Simulation summary

SevenNet-l3i5 (machine-learned potential) predicts that rhombohedral Y₂Sc₃N₅ [R3̄m, No. 166] (biaxially strained by -1.5% in the (101̄0) plane) has a V/N of 12.6 Å³/atom.
DFT-LDA predicts that orthorhombic SiGe [Imm2, No. 44] has a calculated electronic band gap of 0.30 eV. When Si0.5Ge0.5 (alloy, amorphous) is measured, the optical gap is 1.45 eV (film, hydrogenated a-Si,Ge:H, about 50 at.% Ge, glow discharge, Tauc plot).
PET-OMAD-S (machine-learned potential) predicts that orthorhombic Sn₂CGe [Pmm2, No. 25] (remark: without LO-TO splitting) has a highest Γ-point phonon frequency of 622 1/cm.
DFT (PBEsol) predicts that orthorhombic Na₃BiO₄ [Cmmm, No. 65] (biaxially strained by -0.8% in the (001) plane) has a distance from sodium to the furthest atom in its first coordination sphere of 2.634 Å and a lattice strain perpendicular to the (001) planes of 0.301 %.
DFT (PBEsol) gives InBP2 [R3m] (at 6 GPa) a V/N of 16.6 Å³/atom.
DFT (PBEsol) gives orthorhombic NaLiCr₂F₈ [Immm, No. 71] an a-axis length of 6.055 Å, a b of 6.562 Å, a c-axis length of 7.147 Å, a ρ of 3.344 g/cm3, a nearest-neighbor distance averaged over all atoms of 1.929 Å and a min. Cr–1NN distance of 1.868 Å.
PBEsol+U gives MnSi2O5 [C2/c] (spins ferromagnetic) a highest spin magnetic moment among all atomic sites of 4.639 μB.
DFT-LDA gives monoclinic Ti₂NbN₃ [C2/m, No. 12] a formation enthalpy of -1.90 eV/atom.
r2SCAN meta-GGA predicts that tetragonal Sn₃Ge₂ [P4/mbm, No. 127] ([110] axis strained uniaxially by +0.5%) has an a-axis length of 7.977 Å, a c-axis length of 3.772 Å, a ρ of 6.939 g/cm3, a nearest-neighbor distance averaged over all atoms of 3.004 Å, a min. Ge–1NN distance of 2.992 Å and a mean transverse strain ε_trans of -0.209 %.
r2SCAN meta-GGA gives IrRh [Pmmm] (-1% uniaxial strain along [001]) a V/N of 14.0 Å³/atom.
Tersoff (force field) predicts that 33R-SiC [R3m, No. 160] has a V/N of 10.4 Å³/atom. Measurements on SiC (P3m1) find a volume of 10.34 Å³/atom (diffraction).
r2SCAN meta-GGA predicts that CdMnBi2 [P4/nmm] (remark: not the ground state; doubtful: it includes the strain energy of another functional's geometry) has a formation enthalpy of 0.19 eV/atom.
DFT (PBE) gives rhombohedral Ti₃V₂CN₄ [R3̄m, No. 166] (remark: doubtful: it includes the strain energy of another functional's geometry) a formation enthalpy of -1.32 eV/atom.
rev-vdW-DF2 gives hexagonal MoWTe₄ [P6̄m2, No. 187] an effective mass of electrons of 0.46 m0.
DFT (PBEsol) predicts that orthorhombic TiNb₂Si₆ [C222, No. 21] has a density of states within about 0.2 eV of the Fermi energy of 0.253 states/eV per atom.
r2SCAN meta-GGA gives tetragonal RhO₂ [I4₁/amd, No. 141] (remark: doubtful: it includes the strain energy of another functional's geometry) an energy difference ΔE vs. the rutile-type polymorph of 238.7 meV/atom.
DFT-LDA gives TeSe3 [P4/mmm] (-0.8% uniaxial strain along [001]) a V/N of 23.4 Å³/atom.
r2SCAN meta-GGA predicts that monoclinic Ge₅SnN₈ [Pm, No. 6] (biaxially strained by +0.5% in the (100) plane) has a strain energy of 0.638 meV/atom and a mean in-plane stress (negative in compression) of 1.558 GPa.
r²SCAN+rVV10 gives hexagonal ZrTiN₂ [P6̄m2, No. 187] a V/N of 10.8 Å³/atom.
optB88-vdW gives wurtzite CdSe [P6₃mc, No. 186] ([0001] axis strained uniaxially by -1.5%) a lowest zone-centre optic mode frequency (negative when imaginary) of 26.66 1/cm.
MACE-MPA-0 (machine-learned potential) gives Te3SeO12 [P4/m] a V/N of 12.9 Å³/atom.
MACE-MPA-0 (machine-learned potential) predicts that Sn3N4 [I-43d] has a B_0 of 111 GPa. In experiments on Sn3N4 (γ, spinel, Fd-3m), the bulk modulus is 149 GPa (equation of state).
DFT (PBEsol) predicts that monoclinic HgZnSeTe [P2, No. 3] has a V/N of 25.1 Å³/atom.
HSE06@PBE gives trigonal KAu₃O₂ [P3̄m1, No. 164] (using the RbAu₃O₂ cell parameters) a calculated direct band gap of 2.723 eV.